[a learned potential, on a structure that the potential relaxed and DFT didn't] Na4BiSb [R3m, #160]: volume by a learned potential, on a structure that it relaxed and DFT didn't = 30.32 Å³ per atom, formation energy by a learned potential, on a structure that it relaxed and DFT didn't = -0.414 eV per atom, energy above rivals by a learned potential, on a structure that it relaxed and DFT didn't = 72 meV per atom
[a learned potential, on a structure that the potential relaxed and DFT didn't] CoTa2O6 [Fddd]: volume by a learned potential, on a structure that it relaxed and DFT didn't = 12.50 Å³ per atom, formation energy by a learned potential, on a structure that it relaxed and DFT didn't = -2.697 eV per atom, energy above rivals by a learned potential, on a structure that it relaxed and DFT didn't = 39 meV per atom; vs observed: CoTa2O6 (P42/mnm): volume 11.43 Å³/atom (diffraction)
[a learned potential, on a structure that the potential relaxed and DFT didn't] NdMn6GaGe5 [Cmcm, #63]: volume by a learned potential, on a structure that it relaxed and DFT didn't = 14.83 Å³ per atom, formation energy by a learned potential, on a structure that it relaxed and DFT didn't = -0.309 eV per atom, energy above rivals by a learned potential, on a structure that it relaxed and DFT didn't = 0.0 meV per atom
[a learned potential, on a structure that the potential relaxed and DFT didn't] NaMgN [P21/c, #14]: volume by a learned potential, on a structure that it relaxed and DFT didn't = 15.48 Å³ per atom, formation energy by a learned potential, on a structure that it relaxed and DFT didn't = -0.364 eV per atom, energy above rivals by a learned potential, on a structure that it relaxed and DFT didn't = 142 meV per atom
[a learned potential, on a structure that the potential relaxed and DFT didn't] Na2MgV4O12 [R3, #146]: volume by a learned potential, on a structure that it relaxed and DFT didn't = 10.78 Å³ per atom, formation energy by a learned potential, on a structure that it relaxed and DFT didn't = -2.372 eV per atom, energy above rivals by a learned potential, on a structure that it relaxed and DFT didn't = 115 meV per atom
[a learned potential, on a structure that the potential relaxed and DFT didn't] Sc2Pb [P63/mmc, #194]: volume by a learned potential, on a structure that it relaxed and DFT didn't = 22.90 Å³ per atom, formation energy by a learned potential, on a structure that it relaxed and DFT didn't = -0.425 eV per atom, energy above rivals by a learned potential, on a structure that it relaxed and DFT didn't = 95 meV per atom
[a learned potential, on a structure that the potential relaxed and DFT didn't] Li9Sn2Si [P3m1]: volume by a learned potential, on a structure that it relaxed and DFT didn't = 16.35 Å³ per atom, formation energy by a learned potential, on a structure that it relaxed and DFT didn't = -0.356 eV per atom, energy above rivals by a learned potential, on a structure that it relaxed and DFT didn't = 25 meV per atom
[a learned potential, on a structure that the potential relaxed and DFT didn't] Ti7Ga5 [P-3m1, #164]: volume by a learned potential, on a structure that it relaxed and DFT didn't = 15.97 Å³ per atom, formation energy by a learned potential, on a structure that it relaxed and DFT didn't = -0.387 eV per atom, energy above rivals by a learned potential, on a structure that it relaxed and DFT didn't = 66 meV per atom
[a learned potential, on a structure that the potential relaxed and DFT didn't] ZrNiCu4 [F-43m, #216]: volume by a learned potential, on a structure that it relaxed and DFT didn't = 13.06 Å³ per atom, formation energy by a learned potential, on a structure that it relaxed and DFT didn't = -0.144 eV per atom, energy above rivals by a learned potential, on a structure that it relaxed and DFT didn't = 35 meV per atom
[a learned potential, on a structure that the potential relaxed and DFT didn't] TeSeO6 [R-3, #148]: volume by a learned potential, on a structure that it relaxed and DFT didn't = 10.02 Å³ per atom, formation energy by a learned potential, on a structure that it relaxed and DFT didn't = -0.635 eV per atom, energy above rivals by a learned potential, on a structure that it relaxed and DFT didn't = 168 meV per atom
[a learned potential, on a structure that the potential relaxed and DFT didn't] KBi2FeO6 [Cc]: volume by a learned potential, on a structure that it relaxed and DFT didn't = 13.28 Å³ per atom, formation energy by a learned potential, on a structure that it relaxed and DFT didn't = -1.314 eV per atom, energy above rivals by a learned potential, on a structure that it relaxed and DFT didn't = 51 meV per atom
[a learned potential, on a structure that the potential relaxed and DFT didn't] Ag3TiCl6 [I4/mmm, #139]: volume by a learned potential, on a structure that it relaxed and DFT didn't = 27.24 Å³ per atom, formation energy by a learned potential, on a structure that it relaxed and DFT didn't = -0.988 eV per atom, energy above rivals by a learned potential, on a structure that it relaxed and DFT didn't = 134 meV per atom